At the DFT-r2SCAN level, ZnPt2Ru3O12 (Cmm2) shows a largest local moment of 1.04 Bohr magnetons, a saturation magnetisation μ_0M_s of 0.07 T and a magnitude of the spin polarization at the Fermi level of 49 %.
In experiments on CuFeO(PO4) (Pnma), the volume is 10.77 Å³/atom (diffraction). According to r2SCAN+U, CuFeO(PO4) (Pnma) has an atomic volume of 10.9 Å^3/atom.
According to r2SCAN+U, Ba4CaLaFe6O16 (P1) has an atomic volume of 13.8 Å^3/atom.
At the r2SCAN+rVV10 level, Ca3SiO (C2/c) shows a shear elastic modulus of 23 GPa and an E-modulus of 57 GPa.
According to r2SCAN+rVV10, InAl4Sb4As (R3m) has a theoretical density of 4.50 g/cm³, an energy relative to competing phases of 32 meV atom⁻¹ and an E_coh of 3.46 eV/atom.
According to DFT-r2SCAN, Pd3AuS4 (P42/m) has a theoretical density of 7.46 g/cm³, an energy relative to competing phases of 28 meV atom⁻¹, an E_coh of 3.80 eV/atom and a DOS at EF of 0.33 per eV per atom.
According to DFT-r2SCAN, Y3PdAu (R3) has a shear elastic modulus of 11 GPa and an E-modulus of 31 GPa.
According to DFT (LDA), Ca2Pd6Si (R-3m) has a theoretical density of 8.36 g/cm³, an energy relative to competing phases of -20 meV atom⁻¹ and a DOS at EF of 0.21 per eV per atom.
According to r2SCAN+rVV10, a SnTe5(10-2) slab (P2/m) (remark: perhaps lowered by a distortion) has a surface energy γ of 0.29 J/m².
According to DFT-r2SCAN, a Zn26PtO27(110) slab (I4/mmm) has a surface energy γ of 0.86 J/m².
According to r2SCAN+rVV10, Ag2In2SiS6 (Cc) has a magnetic moment per atom of 0.00 μB per atom.
According to r2SCAN+U, Cu2Ni2Mo3O12 (C2/c) has a bulk elastic modulus of 67 GPa.